Ca2GaNbO6 (space group I4/m); hybrid DFT (HSE06); atomic volume: 11.5 Å3/atom
AgIn2AsTe2 (space group I-4m2); r2SCAN+SOC; atomic volume: 32.1 Å3/atom
tetragonal BeZn4STe4 (space group I-4, tetragonal); DFT (r2SCAN); atomic volume: 25.3 Å3/atom
Mo2O3 (space group R-3c), +1% uniaxial strain along [11-20]; DFT (r2SCAN); atomic volume: 10.5 Å3/atom
trigonal Sc3C2 (space group P-3m1, trigonal); rev-vdW-DF2; atomic volume: 16.2 Å3/atom
rock-salt TiC (space group Fm-3m); PET-MAD-S 1.6 (machine-learned potential); atomic volume: 10.3 Å3/atom; vs measured: volume = 10.13 Å³/atom (diffraction)
tetragonal Sr2CaRuO6 (space group I4/m, tetragonal); DFT (r2SCAN); atomic volume: 13.5 Å3/atom
monoclinic TiTa4Mo (space group C2/m, monoclinic), [100] axis strained uniaxially by -1.5%; r2SCAN+D3(BJ)-ATM+SOC; atomic volume: 17.2 Å3/atom
tetragonal PtAu3 (space group P4/mmm, tetragonal); TPSS; atomic volume: 16.9 Å3/atom
rhombohedral Ti2CSn (space group R-3m, rhombohedral); vdW-DF2; atomic volume: 16.3 Å3/atom
rhombohedral Lu2Ru3Pt (space group R-3m, rhombohedral); DFT (PBEsol); atomic volume: 16.9 Å3/atom
orthorhombic Al3B2As5 (space group Imm2, orthorhombic), biaxially strained by +1.5% in the (100) plane; DFT (r2SCAN); atomic volume: 19.4 Å3/atom